Simulation summary

## Fe5B2Si (I4/mcm), at 3 GPa
r2SCAN results
magnetic moment per atom: 1.32 μB/atom
measured: Fe5B2Si (I4/mcm): net moment 1.13 μB/atom (at 5 K, from the magnetisation in 5 T, on a polycrystal)